Simulation summary

Cd₂Ag₃PO₆ in C2/m, No. 12 / r2SCAN meta-GGA / shear modulus (Hill average) 32.50 GPa / Young's modulus (Hill average) 89.94 GPa / Poisson's ratio (Hill average) 0.384 / longitudinal speed of sound in a polycrystal 4.959 km/s / transverse speed of sound in a polycrystal 2.155 km/s
Sn₂GeSiN₄ in I-42m, No. 121 / PET-OMat-S (machine-learned potential) / lowest optical phonon at the zone centre (negative if imaginary) -68.56 cm⁻¹
V₄TaZr in I2₁2₁2₁, No. 24 / DFT (PBEsol) / energy of formation -0.02 eV/atom
Cs₂SiH₆ in Fm-3m, No. 225, +2% [001] uniaxial strain, lateral dimensions fixed / HSE06+BSE / binding energy of the lowest direct exciton 0.785 eV / refractive index at 589 nm with excitons 1.941
Ag2ZnSiS2Te2 in C2 / HSE12s / calculated band gap 1.72 eV
TlKMg₂Cs₂Te₄ in Cm, No. 8, strained +1.5% in shear between [100] and [010] / HSE06 hybrid DFT / mean distance to the nearest neighbour 3.105 Å / shortest distance from K to its first shell of neighbours 3.355 Å / longest distance from K to its first shell of neighbours 3.949 Å
AgLaBaSe₃ in P2₁/m, No. 11 / HSE06 hybrid DFT / onset of strong absorption (10 per μm) 3.289 eV / reflectance at 589 nm 20.12 % / refractive index at 589 nm 2.627 / extinction coefficient at 589 nm 0.002 / refractive index at 193 nm 2.234 / extinction coefficient at 193 nm 1.642
Cd₅SSe₄ in I4/m, No. 87 / HSE06 hybrid DFT (remark: doubtful: it includes the strain energy of another functional's geometry) / energy of formation -0.59 eV/atom
CdI2-type iron dibromide, ↑↑↓ spin order / HSE06 hybrid DFT / net moment 0.43 μB/atom; vs experimental value: FeBr2 (P-3m1): saturation moment per atom = 1.416 μB (in a saturating field, 4.2 K, magnetization above the metamagnetic transition at 3.15 T)
NiAg in P4/mmm, No. 123 / DFT-LDA / density of states within about 0.2 eV of the Fermi level 1.499 states/eV per atom / mean Fermi velocity 2.399 10⁵ m/s / spin polarisation near the Fermi level -56.37 % / largest spin moment on one atom 0.292 μB
Mg4Sn3 in Immm, +5.4% shear strain between [100] and [010] / r2SCAN meta-GGA / density of states within about 0.2 eV of the Fermi level 0.370 states/eV per atom / energy relative to the unstrained cell 2.696 meV/atom / shear stress 0.672 GPa
NiPtCo₂ in P4/mmm, No. 123, biaxially strained by -2.4% in the (001) plane, cell otherwise fixed / EAM (force field) / energy relative to the unstrained cell 18.66 meV/atom / mean in-plane stress, positive in tension -11.30 GPa
ZnPtCoTi in F-43m, No. 216 / DFT (PBEsol) (remark: not the ground state) / density of states within about 0.2 eV of the Fermi level 0.476 states/eV per atom / mean Fermi velocity 3.235 10⁵ m/s / spin polarisation near the Fermi level 43.46 % / shear modulus (Hill average) 57.51 GPa / Young's modulus (Hill average) 157.2 GPa / elastic constant C11 227.0 GPa
Ga2SeS in R3m, +2% biaxial strain in the (0001) plane / r2SCAN+D3(BJ) / mean electron mass 0.18 m_e
Ga₄AuAgPt₂ in Pm, No. 6 / optB88-vdW / calculated band gap 0.00 eV
InPt₂ in P6₃/mmc, No. 194, lattice fixed to that of Ni₂In / r2SCAN meta-GGA / mean distance to the nearest neighbour 2.505 Å / mean distance from the Pt site to its first shell of neighbours 2.713 Å
Mo₃NbS₄Se₄ in P-6m2, No. 187 / DFT-LDA / density of states within about 0.4 eV of the Fermi level 0.231 states/eV per atom
ScLuTe₂ in P-3m1, No. 164 / HSE06 hybrid DFT / density of states within about 0.4 eV of the Fermi level 0.382 states/eV per atom
Zn₂HgMgTe₂Se₂ in P1, No. 1 / MACE-MPA-0 (machine-learned potential) / volume 29.3 Å³/atom
Ti2Si5C7 in R3m, -1.5% biaxial strain in the (0001) plane / r2SCAN meta-GGA / mean electron mass 0.54 m_e
Pd₃Rh in Pmmm, No. 47 / HSE12s (remark: doubtful: it includes the strain energy of another functional's geometry) / energy relative to the Pmmn structure -50.39 meV/atom
CaSeO4 in I41/a, on the lattice of CaMoO4 / SCAN / mean electron mass 0.53 m_e
In₃YGe₄O₁₄ in R-3m, No. 166 / MS-PBEl (remark: doubtful: it includes the strain energy of another functional's geometry) / energy of formation -1.81 eV/atom
Li₃Au₄ in Immm, No. 71 / HSEsol / calculated band gap 0.00 eV